First-principles data

DFT-PBEsol predicts that Ta4CuTe4Se4 in I-4m2 has a cell parameter a of 7.573 angstrom and a c of 10.75 angstrom.
HSEsol predicts that the (10-10) surface of Au5Cu in P-62m (8.5 Å film) has a work function φ of 5.01 eV.
DFT-HSE06 gives the Sn_{As} defect (site 2 of 2) in tetragonal ordered In0.4Al0.6As0.8Sb0.2 in I-4m2 (1 in 12) a calculated largest gap near EF of 0.948 eV and a calculated energy gap between occupied and unoccupied states of 0.000 eV.
PBEsol+DMFT gives the (10-10) surface of Ca6NiAs2 in P-62m (13.6 Å film) a largest lasting magnetic moment of any d shell in the paramagnetic regime of 0.015 μ_B, a largest instantaneous d-shell magnetic moment of 0.867 μ_B and a quasiparticle mass enhancement factor m*/mb of 1.017.
PET-MAD-S 1.6 (machine-learned potential) predicts that monoclinic ordered Ag2Al0.5Ga0.5 in Pm has a mixing energy relative to Ag2Al and Ag2Ga in the Cmmm structure of 4.025 meV atom⁻¹.
r2SCAN+SOC gives tetragonal Ba2Bi intermetallic in I4/mmm an electronic density of states near the Fermi level (within about 0.4 eV) of 0.522 states/eV per atom.
DFT-r2SCAN predicts that monoclinic Ir4PbGe3 (iridium lead germanide) in Pm (remark: doubtful: the cell and its end members may not have kept one structure) has a mixing energy relative to IrGe and IrPb in the Pnma structure of 59.55 meV atom⁻¹.
HSE06+D3 predicts that monoclinic MgMoF6 (magnesium molybdenum fluoride) in C2/m (remark: doubtful: two programs disagree under rVV10) has a unit-cell parameter b of 8.417 angstrom.
SevenNet-l3i5 (machine-learned potential) gives the V_{Bi}^{×} defect in hexagonal Ti4SnBiN2 (titanium tin bismuth nitride) in P-6m2 (32-atom cell, from the pure elements) a ΔEf of 0.24 eV.
DFT-r2SCAN predicts that Zr substituting for Ti in TiS in P63/mmc (1 in 18) has a ΔE_sub of -0.04 eV.
DFT-r2SCAN gives Sn substituting for V (site 6 of 6) in MgV2O4 in P3m1 (1 in 12) a ΔE_sub of 3.36 eV.
DFT (LDA) gives the Sc_{Ga}^{×} defect (site 1 of 3) in orthorhombic Sc4Ga3Ge (scandium gallium germanide) in Pmm2 (32-atom cell) an electronic density of states near the Fermi level (within about 0.4 eV) of 0.770 states/eV per atom.
As measured, Fe3Ga (Fm-3m) has an ordered moment of 1.7 μB (for Fe). DFT-PBEsol gives D019 Fe3Ga an electronic density of states near the Fermi level (within about 0.4 eV) of 0.828 states/eV per atom, a near-EF spin polarization of -1.30 % and a maximum spin magnetic moment on a single atom of 2.166 μ_B.
DFT-HSE06 predicts that the orthorhombic Al5NP3As (100) surface in Imm2 (3.8 Å film) has a calculated energy gap of 1.98 eV.
DFT (LDA) gives the orthorhombic ordered Hg0.6Zn0.4Se0.2Te0.8 (010) surface in Imm2 (4.4 Å film) an ionization energy of 5.19 eV.
DFT-r2SCAN predicts that Hf substituting for Sr in SrRuRhP2 in I-4m2 (1 in 5) (remark: doubtful: the cell's symmetry or starting geometry may have kept it from a lower structure) has an electronic density of states near the Fermi level (within about 0.4 eV) of 0.450 states/eV per atom.
PBEsol+SOC gives the (10-10) surface of UAu2 in P6/mmm (4.1 Å film) (remark: not the ground state) a work function φ of 4.90 eV.
DFT-r2SCAN predicts that MgCd5STe5 in P3m1 has a calculated largest gap near EF of 1.263 eV and a calculated energy gap between occupied and unoccupied states of 1.263 eV.
optPBE-vdW predicts that the (010) facet of monoclinic Mg2Nb2O7 (magnesium niobium oxide) in C2/m (8.7 Å film) has an ionization energy of 7.27 eV.
AM05 gives the (001) surface of CoNi in Pnma (9.9 Å film) a maximum spin magnetic moment on a single atom of 1.963 μ_B.
DFT-HSE06 predicts that the (10-10) surface of Zr3Ir2AuAl3 in P-62m (6.3 Å film) has a calculated energy gap of 0.00 eV.
DFT-PBEsol predicts that rhombohedral SrZn2In intermetallic in R3m has a softest optical mode frequency at q = 0 (negative if unstable) of 69.71 cm-1.
vdW-DF-cx predicts that the (110) facet of cubic RhNiCuZn intermetallic in F-43m (8.2 Å film) (remark: doubtful: the smearing may have much effect on the result) has a net magnetization of 0.06 μB/atom.
DFT-PBEsol gives a (110)-oriented slab of ZrRhCuIn intermetallic (about 9 Å thick, with Co for the outermost Cu) a ⟨dNN⟩ of 2.598 angstrom, a thickness excluding van der Waals radii of 7.151 angstrom and a nearest-neighbor distance between a substituted site and the rest of the film of 2.439 angstrom.